When the (110) surface of SnGe2Se2Te [Cmc21] (11.4 Å film) is calculated with DFT-PBEsol, the calculated minimum direct band gap is 0.675 eV.
We ran hybrid DFT (HSE06) on In4P3As [R3m, no. 160] and found that its calculated minimum direct band gap is 1.007 eV.
We ran hybrid DFT (HSE06) on Ga3PAs2 [C2, no. 5] and found that its calculated minimum direct band gap is 1.830 eV.
When a stannous selenide(1 1 0) slab [I4/mmm, no. 139] (d_slab = 6.0 Å) is calculated with mBEEF, the calculated minimum direct band gap is 0.716 eV. In experiments on bulk SnSe (Pnma), the smallest direct gap is 1.3 eV (bulk).
We ran v2-sregTM on CsHgBrI2 [P21/m, no. 11] and found that its calculated minimum direct band gap is 2.386 eV.
When CdZn4Se4Te [Imm2, no. 44] is calculated with DFT-PBEsol, the calculated minimum direct band gap is 0.657 eV.
We ran r2SCAN+SOC on an In2AlN2As(1 0 0) slab [Imm2, no. 44] (d_slab = 5.5 Å) and found that its calculated minimum direct band gap is 0.976 eV.
We ran DFT (r2SCAN) on a Ga2Al2AsSb3(0 1 0) slab [Cm, no. 8] (d_slab = 10.7 Å) and found that its calculated minimum direct band gap is 1.069 eV.
We ran hybrid DFT (HSE06) on a Cd4HgS4Se(0 1 0) slab [Imm2, no. 44] (d_slab = 6.3 Å) and found that its calculated minimum direct band gap is 2.119 eV.
When a Mg2Cd2ZnS5(0 1 0) slab [Cm, no. 8] (d_slab = 8.0 Å) is calculated with vdW-DF3-opt2, the calculated minimum direct band gap is 2.284 eV.
When a MgAl2GeN4(1 0 0) slab [I-42m, no. 121] (d_slab = 9.0 Å) is calculated with hybrid DFT (HSE06), the calculated minimum direct band gap is 0.829 eV.
When the (001) surface of InP [P42/mnm] (6.2 Å film) is calculated with HISS, the calculated minimum direct band gap is 1.391 eV. As measured, bulk InP (zinc blende, F-43m) has a band gap of 1.34 eV (300 K).
When a Ga3AlP3Sb(11-20) slab [R3m, no. 160] (d_slab = 6.0 Å) is calculated with hybrid DFT (HSE06), the calculated minimum direct band gap is 0.817 eV.
We ran GW (G₀W₀@r2SCAN) on SiGe [Fmmm, no. 69] and found that its calculated minimum direct band gap is 0.802 eV.
When a Na2HgSnSe4(1 0 0) slab [I-4, no. 82] (d_slab = 16.8 Å) is calculated with AM05, the calculated minimum direct band gap is 1.405 eV.
We ran hybrid DFT (HSE06) on the (100) surface of CdSnO3 [Pnma] (8.4 Å film) and found that its calculated minimum direct band gap is 2.458 eV. When bulk CdSnO3 (Pnma) is measured, the optical gap is 3.0 eV (at an unstated temperature).